Calculated properties

Calculations on trigonal Hg6S5Se (No. 156) with DFT-PBEsol (remark: without LO-TO splitting) yield a top zone-centre optical mode of 280 cm^-1.
Calculations on spinel germanium nitride (+3% uniaxial strain along [111]) with DFT-PBEsol yield an average volume per atom of 10.2 Å³/atom.
Calculations on chalcopyrite lithium indium diselenide with PET-OMat-S+D3(BJ) (machine-learned potential) yield an average volume per atom of 25.6 Å³/atom.
Calculations on trigonal Cu3Mg3S4Te2 (No. 156) (at 1 GPa) with hybrid DFT (HSE06) yield an average volume per atom of 22.3 Å³/atom.
With DFT-PBEsol, we obtain for tetragonal Ba3Bi2Ca2O2 (No. 115) an average volume per atom of 29.6 Å³/atom.
Calculations on hexagonal C2GaPV4 (No. 187) with PET-OMAD-S (machine-learned potential) yield a G_VRH of 120.0 GPa, a Young's modulus (Voigt–Reuss–Hill average) of 297.4 GPa, a stiffness matrix element C11 of 315.4 GPa, a stiffness matrix element C12 of 89.50 GPa, a stiffness matrix element C13 of 150.7 GPa and a stiffness matrix element C33 of 305.4 GPa.
With hybrid DFT (HSE06), we obtain for tetragonal Br5GaRb4 (No. 79) (on the lattice of K4GaBr5) a mean nearest-neighbour distance of 3.151 Å and an average Rb-site bond length (6 nearest neighbors) of 3.343 Å.
With r2SCAN+rVV10, we obtain for tetragonal NiRu2Sc3 (No. 123) a formation energy of -0.60 eV per atom.
In the lab, ZnSe0.5Te0.5 (alloy, F-43m) shows a band gap of 2.3 eV. Calculations on tetragonal SeTeZn2 (No. 122) with r2SCAN+D4 yield a theoretical band gap of 1.74 eV.
With DFT-PBEsol, we obtain for orthorhombic CNTa2 (No. 36) a DOS near E_F (about ±0.2 eV) of 0.506 states/eV per atom.
With DFT-PBEsol, we obtain for tetragonal AgNi2S4V (No. 111) (+1.2% uniaxial strain along [110]) a DOS near E_F (about ±0.2 eV) of 0.805 states/eV per atom, a spin polarisation near the Fermi level of -43.58 %, a max. atomic spin moment m_s of 0.486 μB, a strain energy of 0.337 meV per atom and a uniaxial normal stress (compression negative) of 0.448 GPa.
Calculations on tetragonal GeSi4Sn (No. 119) (-1.5% biaxial strain in the (001) plane) with PBEsol on HSE06 bands+SOC (remark: doubtful) yield an isotropic average of the electron mobility at T = 300 K of 1241 cm²/(V s), an electron mobility μ_n (avg. in strained plane, T = 300 K) of 1038 cm²/(V s), a μ_n (300 K, normal to strain plane) of 1646 cm²/(V s), a 300 K hole mobility μ_p, avg. over crystal directions of 6608 cm²/(V s), a mean μ_p within the strained plane at T = 300 K of 6840 cm²/(V s) and a 300 K hole mobility in the direction normal to the strained plane of 6143 cm²/(V s).
With hybrid DFT (HSE06), we obtain for tetragonal Ca2H4Pd (No. 139) a lowest Γ-point phonon frequency excluding acoustic modes (imaginary reported as negative) of 114.8 cm^-1.
Calculations on tetragonal Cu2HgPbS4 (No. 121) (-1% biaxial strain in the (001) plane) with DFT (r2SCAN) (remark: without LO-TO splitting) yield a top zone-centre optical mode of 297 cm^-1.
With mBEEF, we obtain for CuAu-ordered copper gallium sulfide a formation energy of -0.64 eV per atom.
With hybrid DFT (HSE06), we obtain for paramontroseite vanadium dioxide (No. 62) (-1% biaxial strain in the (001) plane) a magnetization M of 0.33 μB per atom.
With DFT (r2SCAN), we obtain for tetragonal AgCuGe2Sr (No. 119) (remark: without LO-TO splitting) a top zone-centre optical mode of 206 cm^-1.
With DFT (LDA), we obtain for rhombohedral Cl6Cu2Ge (No. 148) (on the lattice of Cu2SnCl6) a lowest Γ-point phonon frequency excluding acoustic modes (imaginary reported as negative) of 31.24 cm^-1.
With hybrid DFT (HSE06), we obtain for cubic BaFeO3 (Pm-3m) a theoretical band gap of 0.00 eV.
Measurements on unstrained HfSe3 (P21/m) find a band gap of 1.02 eV. Calculations on monoclinic hafnium triselenide (No. 11) (-1.5% biaxial strain in the (001) plane) with HISS yield a theoretical band gap of 1.00 eV.
With r2SCAN+D3(BJ), we obtain for PtBr3I (C2/m) an average volume per atom of 28.3 Å³/atom.
With DFT (r2SCAN), we obtain for Li2PbI4 (C2/m) a theoretical band gap of 3.01 eV.
With DFT (r2SCAN), we obtain for tetragonal AgCl4Cs5 (No. 139) a lowest Γ-point phonon frequency excluding acoustic modes (imaginary reported as negative) of 14.95 cm^-1.
Calculations on orthorhombic Al3GaInN5 (No. 44) with DFT-PBEsol (remark: without LO-TO splitting) yield a top zone-centre optical mode of 784 cm^-1.